Computed values

## NbVW2 (F-43m)
r2SCAN results
V/N: 15.7 Å³/atom

## barium lithium gold arsenide Ba2LiAuAs2 (P-6m2), biaxial ε∥ = -2%, (10-10) plane
HSE06 results
strain energy: 6.763 meV per atom
half-trace of the in-plane stress tensor (compression negative): -2.081 GPa

## ZrCuSiAs-type CuCeOSe, fixed CeCuOTe cell
r2SCAN results
net magnetization: 0.25 μ_B/atom

## ordered Sn0.5Ge1.5Pb3 (I-4m2)
r2SCAN+rVV10+SOC results
DOS near EF (about ±0.2 eV): 0.141 states/eV per atom

## rubidium yttrium iodide Rb3YI6 (R-3)
HSE06 results
ΔHf: -1.73 eV/atom

## SiO2 (silicon dioxide) (I-42d), +1% uniaxial deformation along [110]
PBEsol results
V/N: 15.3 Å³/atom
measured: unstrained SiO2 (P3221): volume = 12.56 Å³/atom (298 K, diffraction)

## ordered Sn0.125Ge0.625Si0.25 (Pmm2)
r2SCAN results
V/N: 23.4 Å³/atom

## titanium molybdenum silicide TiMo5Si4 (P4/mmm)
r2SCAN+D3(BJ)-ATM results
DOS near EF (about ±0.2 eV): 0.805 states/eV per atom

## Li2SrSiTe4 (I-42m)
PBEsol results
V/N: 28.9 Å³/atom

## InCuSi2O6 (R32)
r2SCAN results
density ρ: 6.263 g cm⁻³
average distance from each atom to its closest neighbor: 1.859 angstrom
cell length a: 4.963 angstrom
c-axis lattice parameter: 12.33 angstrom
average distance from Si to its 6 nearest neighbors: 1.809 angstrom

## GaAsS3Se (P1)
PET-OMAD-S (machine-learned potential) results
V/N: 23.8 Å³/atom

## cobalt tin silicide CoSnSi (P21/m)
AM05 results
V/N: 15.4 Å³/atom

## intermetallic TaIr2Ni (P4/mmm)
HSE06 results
remark: without LO-TO splitting
ω_max(Γ): 233 cm^-1

## Ce2N2S (P-3m1)
WC results
CBM effective mass: 2.87 m_0

## Zn2CdS2Se (C222), biaxially strained by +1.5% in the (001) plane, cell otherwise fixed
PBEsol results
remark: without LO-TO splitting
ω_max(Γ): 298 cm^-1

## magnesium metasilicate post-perovskite, +1% uniaxial deformation along [010]
r2SCAN results
longest Mg bond length in the first coordination shell: 2.284 angstrom
average lateral strain: -0.116 %

## intermetallic W3Cr (Pm-3n)
PBEsol results
polycrystalline P-wave velocity: 5.490 km/s
isotropic aggregate VS: 2.973 km/s
θD from the mean sound velocity: 402.0 K

## intermetallic BeCdSn2Bi4 (I-4)
PET-OMat-S (machine-learned potential) results
lowest optical phonon frequency at Γ (imaginary shown as negative): 31.21 cm^-1

## sodium scandium lead oxide NaScPb2O6 (R3), biaxial ε∥ = +1%, (10-10) plane
HSE06 results
calculated electronic band gap: 1.92 eV

## Ta4Nb4NiPd3 (I4mm), at 3 GPa
HSE06 results
DOS near EF (about ±0.4 eV): 0.610 states/eV per atom

## Rb6H4IBr (C2/m)
DD-r2SCANH results
calculated electronic band gap: 5.97 eV

## Ca3La3Al2GaSi3 (C2)
r2SCAN results
density ρ: 3.875 g cm⁻³
average distance from each atom to its closest neighbor: 2.866 angstrom
cell length a: 9.417 angstrom
unit-cell parameter b: 11.28 angstrom
c-axis lattice parameter: 6.160 angstrom
conventional-cell β: 102.7 deg

## intermetallic NiSn (P63/mmc), fixed IrSn cell
WC results
DOS near EF (about ±0.2 eV): 0.693 states/eV per atom
maximum local spin moment: 0.000 μ_B

## intermetallic Mn2Ru4Al3In3 (I4/mmm), fixed Mn2Fe4Al3In3 cell
MACE-MPA-0 (machine-learned potential) results
remark: doubtful: it relaxed to a cell whose proportions differ from the given one's by over 8%
lowest optical phonon frequency at Γ (imaginary shown as negative): 78.57 cm^-1